Calculated properties

orthorhombic VW2NbC4 (Cmm2) by PBEsol → lowest ω_opt(Γ) (< 0 if imaginary) 175.4 cm-1, dimensionless electron–phonon coupling λel-ph 0.628, electronic MFP λe (T = 300 K) 3.014 nm
triclinic GaInZnTe2S2 (P1) by PBE0 → computed lowest direct bandgap 2.589 eV
tetragonal ordered Mg0.8Zn0.2O (I4/m) by HSE06 → computed band gap 5.21 eV
rhombohedral strontium nitride fluoride (R-3m), on the lattice of Ba2NF by HSE06 → computed lowest direct bandgap 2.067 eV
rhombohedral Zr3SeS5 (R3), -0.5% biaxial strain in the (0001) plane by r2SCAN+D3(BJ) (remark: without LO-TO splitting) → top zone-centre optical mode 328 cm-1
cubic AlY (Pm-3m) by r²SCAN → electrical resistivity at 300 K 22.1 μΩ·cm
Li3LaBi2 (P-3m1) by optB88-vdW (remark: without LO-TO splitting) → top zone-centre optical mode 371 cm-1
orthorhombic PbCdAg2S2Se2 (Fmm2) by HISS → average volume per atom 26.8 Å3/atom
SrNiSeO6 (P312) by PBEsol (remark: doubtful) → total (electronic + ionic) dielectric constant 11.2
tetragonal AlZn2Mo (P4/mmm) by HISS (remark: without LO-TO splitting) → top zone-centre optical mode 340 cm-1
trigonal V2TaN3 (P31m) by r2SCAN+SOC → average volume per atom 11.4 Å3/atom
rhombohedral Cu3Ir4 (R3), at 20 GPa by HSE12 → density of states within about 0.2 eV of the Fermi energy 0.546 states/eV per atom
monoclinic SnAu2S3 (Cc) by PBEsol+D3(BJ) → computed lowest direct bandgap 0.570 eV
tetragonal TbNaO2 (I4_1/amd), +0.5% biaxial strain in the (001) plane by r²SCAN → average volume per atom 13.8 Å3/atom
hcp Al (P63/mmc) by vdW-DF-C09 → computed band gap 0.00 eV; vs measured: Al (Fm-3m): band gap = 0 eV (a metal, no gap)
tetragonal NiMn2Cr (P4/mmm), +1.5% uniaxial strain along [100] by PBEsol+SOC (remark: doubtful) → total magnetic moment per atom 1.20 Bohr magnetons per atom
δ′-NbN (P63/mmc), +1% biaxial strain in the (11-20) plane, other dimensions held by PBEsol → density of states within about 0.2 eV of the Fermi energy 0.211 states/eV per atom, average vF 4.499 10⁵ m/s, elastic strain energy 5.226 meV per atom, average in-plane stress (σxx + σyy)/2 (tensile > 0) 7.849 GPa
monoclinic YNa2SbTe4 (P2/m) by PBEsol → compression modulus 31 GPa
tetragonal ordered Ta0.5Nb0.5Pd (P4/mmm) by r²SCAN (remark: doubtful) → average vF 4.854 10⁵ m/s
BAl4As4Sb (I-4m2) by PBEsol → computed lowest direct bandgap 0.340 eV
orthorhombic SnZnCu2S2Te2 (Fmm2), at 4 GPa by PET-OMat-S (machine-learned potential) → lowest ω_opt(Γ) (< 0 if imaginary) 45.02 cm-1
rhombohedral Cd2YAsO6 (R3) by GAM → harmonic average of the effective mass of holes over crystal directions 3.204 m0
orthorhombic Ga5Ti3 (Pmmm) by MACE-MPA-0 (machine-learned potential) (remark: without LO-TO splitting) → top zone-centre optical mode 249 cm-1
CsCl-type potassium hydride by PBEsol → total (electronic + ionic) dielectric constant 10.8
BeO (P42/mnm), +2.4% biaxial strain in the (001) plane by PBEsol+D3(BJ) → computed lowest direct bandgap 6.774 eV; vs measured: unstrained BeO (P63mc): band gap = 10.6 eV
SnMo3Se8 (R-3) by HSE06 → total magnetic moment per atom 0.40 Bohr magnetons per atom
orthorhombic YLaCd (Cmcm) by PBEsol → ΘD (elastic) 205.9 K
monoclinic AGS (Cc) by r²SCAN → average volume per atom 21.5 Å3/atom; vs measured: AgGaS2 (I-42d): volume = 21.30 Å³/atom (diffraction)
HfThCl8 (I-4m2), +1% biaxial strain in the (110) plane by PBEsol → computed band gap 3.24 eV
CaZnSi (P63/mmc) by PBEsol → lowest ω_opt(Γ) (< 0 if imaginary) 91.10 cm-1
Nb6IrSn (Pm-3) by PBEsol → lowest ω_opt(Γ) (< 0 if imaginary) 107.1 cm-1
tetragonal Rb2Mg2PBi (P4mm) by r²SCAN → lowest ω_opt(Γ) (< 0 if imaginary) 59.58 cm-1, directionally averaged lattice thermal conductivity κL at 300 K 2.251 W/(m K), lattice contribution to the thermal conductivity normal to the c axis at 300 K 2.948 W/(m K), phonon thermal conductivity along the c-axis at 300 K 0.857 W/(m K), average lattice thermal conductivity of the isotopically pure crystal at 300 K 2.273 W/(m K)